{"compound": "B3 beryllium selenide", "method": "HSE06@PBE", "theoretical smallest direct gap [eV]": 5.440, "expt.": "smallest direct gap 5.5 eV (zincblende, direct gap at zone centre)"}
{"compound": "IrNi3Si4", "space_group": "Cc", "system": "+1.6% uniaxial strain along [001], other dimensions held", "method": "GFN1-xTB (tight binding)", "energy relative to the unstrained cell [meV/atom]": 2.205, "uniaxial stress, positive in tension [GPa]": 2.555}
{"compound": "PbSnSb2", "space_group": "R3m", "system": "at 3 GPa", "method": "DFT-HSE06", "theoretical band gap [eV]": 0.0}
{"compound": "Dion–Jacobson layered perovskite CsLaNb2O7", "system": "+2% uniaxial strain along [100]", "method": "DFT-PBE", "remark": "doubtful", "hole mass (harmonic mean over directions) [m_e]": 1.639}
{"compound": "dilithium carbonate", "space_group": "P63/m, No. 176", "method": "HSE06@PBE", "theoretical band gap [eV]": 7.1, "expt.": "Li2CO3 (C2/c): optical gap 7.5 eV (roughly, between 7.1 and 7.6 eV by the onset's assumed shape, at 295 K, by reflection electron energy loss spectroscopy)"}
{"compound": "Re2VS4Se2", "system": "isolated sheet", "method": "DFT-PBE", "remark": "doubtful", "work function [eV]": 4.0}
{"compound": "BiSb5Te9", "system": "sheet", "method": "WC", "ionization energy [eV]": 5.0}
{"compound": "WSTe", "space_group": "P-3m1, No. 164", "system": "-2.25% biaxial strain in the (0001) plane", "method": "PBE+D3(BJ)", "energy relative to the unstrained cell [meV/atom]": 15.53, "mean in-plane stress, positive in tension [GPa]": -5.504}
{"compound": "gold", "method": "DFT-PBE", "elastic constant C44 [GPa]": 28.23, "expt.": "C44 42 GPa (fcc, 298 K)"}
{"compound": "MoB2", "space_group": "P63/mmc", "method": "r2SCAN+rVV10", "density of states within about 0.4 eV of the Fermi level [states/eV per atom]": 0.269, "shear modulus (Hill average) [GPa]": 237.0, "Young's modulus (Hill average) [GPa]": 568.7, "elastic constant C11 [GPa]": 604.2, "elastic constant C12 [GPa]": 136.3, "elastic constant C13 [GPa]": 165.9, "expt.": "MoB2 (phase not stated): Young's modulus 569 GPa"}
{"compound": "In3AlN4", "space_group": "Pm", "method": "PBE0@PBE", "theoretical band gap [eV]": 2.0}
{"compound": "InGaZnO4", "space_group": "R3m", "system": "-1.2% uniaxial strain along [0001]", "method": "DFT-PBEsol", "theoretical band gap [eV]": 1.2, "expt.": "unstrained InGaZnO4 (R-3m): band gap 3.5 eV (single crystal)"}
{"compound": "HfZrC2O8", "space_group": "I-4m2, No. 119", "system": "at 1.5 GPa", "method": "PW91", "mean electron mass [m_e]": 1.73}
{"compound": "In", "space_group": "Pm-3m", "method": "DFT-PBEsol", "volume [Å³/atom]": 27, "expt.": "In (I4/mmm): volume 26.02 Å³/atom (diffraction)"}
{"compound": "Zr4GeO10", "space_group": "R-3m", "method": "DFT-PBEsol", "density [g/cm³]": 6.302, "mean distance to the nearest neighbour [Å]": 2.130, "lattice constant a [Å]": 3.555, "lattice constant c [Å]": 43.16, "mean distance from the Ge site to its 8 nearest neighbours [Å]": 2.095}
{"compound": "cubic silver tantalate", "method": "GLLB-SC", "mean electron mass [m_e]": 0.37}
{"compound": "Pb2SnTiO6 (lead tin titanium oxide)", "space_group": "P4mm, No. 99", "system": "at 3 GPa", "method": "DFT (LDA)", "volume [Å³/atom]": 13}
{"compound": "Co2PtPd2Ni3", "space_group": "Pmm2", "system": "+1.5% shear strain between [001] and [100]", "method": "PET-OMat-S (machine-learned potential)", "energy relative to the unstrained cell [meV/atom]": 0.964, "shear stress [GPa]": 1.617}
{"compound": "CrTiCN", "space_group": "Cm, No. 8", "system": "+2.4% biaxial strain in the (001) plane", "method": "revTPSS", "net moment [μB/atom]": 0.0}
{"compound": "CoRhAs (cobalt rhodium arsenide)", "space_group": "P-62m, No. 189", "system": "at 4 GPa", "method": "DFT-r2SCAN", "net moment [μB/atom]": 0.4}
{"compound": "Mn2Co4GeSb", "space_group": "R-3m, No. 166", "system": "-1% biaxial strain in the (0001) plane", "method": "DFT-PBEsol", "density of states within about 0.2 eV of the Fermi level [states/eV per atom]": 0.481, "spin polarisation near the Fermi level [%]": 1.97, "largest spin moment on one atom [μB]": 3.068}
{"compound": "MgCdZn2O4 (magnesium cadmium zinc oxide)", "space_group": "P3m1, No. 156", "system": "at 8 GPa", "method": "HSE06@PBE", "theoretical band gap [eV]": 2.1}
{"compound": "Cd2SSe", "space_group": "P3m1, No. 156", "method": "DFT-PBEsol", "density [g/cm³]": 5.307, "mean distance to the nearest neighbour [Å]": 2.557, "lattice constant a [Å]": 4.205, "lattice constant c [Å]": 13.72, "mean distance from the Cd site to its 4 nearest neighbours [Å]": 2.576}
{"compound": "Ta4TiNbC2N4", "space_group": "P3m1", "method": "MACE-MPA-0 (machine-learned potential)", "volume [Å³/atom]": 11}
{"compound": "GaIn2As3 (gallium indium arsenide)", "space_group": "Cmcm, No. 63", "system": "at 6 GPa", "method": "MS2", "volume [Å³/atom]": 20}
{"compound": "molybdenum mononitride", "space_group": "P63/mmc, No. 194", "system": "+1.6% uniaxial strain along [0001]", "method": "DFT-r2SCAN", "mean transverse strain [%]": -0.398}
{"compound": "HfZrO4", "space_group": "Cmmm", "system": "+0.8% uniaxial strain along [001]", "method": "DFT-PBEsol", "theoretical band gap [eV]": 3.6}
{"compound": "stannic oxide", "space_group": "C2, No. 5", "system": "+1% biaxial strain in the (001) plane", "method": "DFT-PBEsol", "lattice constant a [Å]": 8.784, "lattice constant b [Å]": 14.27, "lattice constant c [Å]": 5.705, "density [g/cm³]": 3.071, "mean distance to the nearest neighbour [Å]": 1.949, "shortest distance from O to its first shell of neighbours [Å]": 1.939, "expt.": "unstrained SnO2 (phase not stated): density 6950 kg/m³ (tetragonal)"}
{"compound": "Ge5Si", "space_group": "P-3m1, No. 164", "system": "-1% biaxial strain in the (0001) plane", "method": "Tersoff (force field)", "volume [Å³/atom]": 22}
{"compound": "Ge3Si3N8", "space_group": "Imm2", "system": "+0.75% uniaxial strain along [100]", "method": "PET-OMAD-S (machine-learned potential)", "energy relative to the unstrained cell [meV/atom]": 0.779, "uniaxial stress, positive in tension [GPa]": 3.813}
{"compound": "InAlP2 (indium aluminum phosphide)", "space_group": "P-4m2, No. 115", "system": "+1% biaxial strain in the (001) plane", "method": "GLLB-SC", "theoretical band gap [eV]": 2.7, "expt.": "In0.5Al0.5P (zincblende random alloy, F-43m): smallest direct gap 2.6 eV (film, low-temperature optical absorption)"}
{"compound": "Cu2SnTe3 (copper tin telluride)", "space_group": "Cc, No. 9", "method": "PET-OMat-S (machine-learned potential)", "volume [Å³/atom]": 29}